We ran the bands' velocities (r2SCAN, with PBEsol's spin-orbit correction) on Hf₂GaSb₃ in P4̄m2 and found that its ωp (r2SCAN + SOC correction, if any) is 3.91 eV.
We ran Boltzmann equation in r2SCAN+rVV10, with Cd's mass set to 65.4 on CsNdCdTe3 in Cmcm (temperature: 300, mass of: Cd, mass: 65.4) and found that its κl,avg (300 K, BTE, r2SCAN, mass of one element modified) is 0.94 W/m-K, its r2SCAN Boltzmann-transport lattice thermal conductivity κl along the best-conducting direction at room temperature after mass substitution on one element is 1.51 W/m-K, its smallest principal component of the lattice thermal conductivity tensor at room temperature from the Boltzmann transport equation with r²SCAN and a modified mass for one element is 0.39 W/m-K, its κ_lat anisotropy ratio (max/min) at room temperature from the r2SCAN phonon BTE with mass substitution on a single element is 3.84, its isotopically pure average lattice thermal conductivity at room temperature (r2SCAN, BTE, one element's mass changed) is 0.95 W/m-K and its r²SCAN BTE mode-averaged phonon linewidth normalized by frequency at room temperature with mass substitution on one element is 2.40 %.
When HfSBr in R3m is calculated with r2SCAN+rVV10, the smallest principal plasma frequency ħω_p is 0.39 eV, the middle principal plasma frequency normalised by the highest is 1, the integrated solar absorptance A_sol of an optically flat surface is 76 %, the light transmittance τv of a layer of thickness 10 nm under daylight illumination is 67 %, the −ε1/ε2 at 633 nm is 0.00 and the reflectivity R(λ = 633 nm) is 25 %.
We ran DFT (r2SCAN) on Mg3Ru2 in P4132 and found that its V/N is 16.5 Å³ per atom. As measured, it has a volume of 16.63 Å³/atom (diffraction).
When TiRhZn in P4/nmm is calculated with DFT (r2SCAN), the formation energy per atom is -0.58 eV per atom.
We ran DFT (r2SCAN) on ilmenite sodium metaniobate and found that its V/N is 12.8 Å³ per atom. When it is measured, the volume is 12.83 Å³/atom (diffraction).
We ran DFT (r2SCAN) on Ti₄Re₃Al in Pmmm and found that its bulk modulus B0 is 204 GPa.
We ran DFT (PBEsol) on Ir₂Si in Pnma and found that its net magnetization is 0.00 μB/atom.
We ran hybrid DFT (HSE06) on orthorhombic ruthenium ditelluride and found that its computed direct gap Eg^dir is 1.71 eV.
We ran Meep, on r2SCAN with the gap of HSE06 on zircon gadolinium orthovanadate (gap: HSE06, wavelength: 229, period: 92, width: 28, height: 138) and found that its WGP extinction ratio at 229 nm is 18.1 dB and its 229 nm transmittance as a wire-grid polarizer is 51 %.
When In₂MoO₆ in P4₂/mnm is calculated with perturbation theory (r2SCAN), the ε∞ (AMSET input) is 5.8.
When KCu₂TaSe₄ in Ama2 is calculated with DFT (r2SCAN), the formation energy per atom is -0.86 eV per atom.
We ran strained cells' stresses (r2SCAN+rVV10) on CuMgAuSiTe₄ in I4̄ and found that its longitudinal elastic stiffness given to AMSET is 79 GPa.
We ran Boltzmann equation in the hybrid HSE06 on HfSbTe in C2/m (temperature: 300) and found that its avg. phonon linewidth/frequency (300 K, BTE, HSE06) is 0.40 % and its fractional contribution of the wave-like channel to κph at room temperature (BTE, HSE06 force constants) is 0.67 %.
When a (110) slab of Zn₂AsI in I4̄2d is calculated with DFT (r2SCAN), the surface energy γ is 0.34 J/m2.
When langasite-type Ca₃Al₃NbSi₂O₁₄ is calculated with DD-RSH-CAM with spin-orbit coupling, the computed electronic band gap is 7.67 eV.